Formula & Symmetry & Functional & Volume [Å³/atom] & experimental value \\
\hline
Li2La2Co15 & R-3m & r²SCAN & 13 & - \\
CoV2O6 & I4/mmm & r2SCAN+U & 27 & CoV2O6 (C2): volume = 11.12 Å³/atom (diffraction) \\
Sr2ZnWO6 & C2/m & HSE & 12 & Sr2ZnWO6 (Fm-3m): volume = 12.59 Å³/atom (diffraction) \\
Sn3Ge2Br8 & R-3m & r2SCAN+rVV10 & 33 & - \\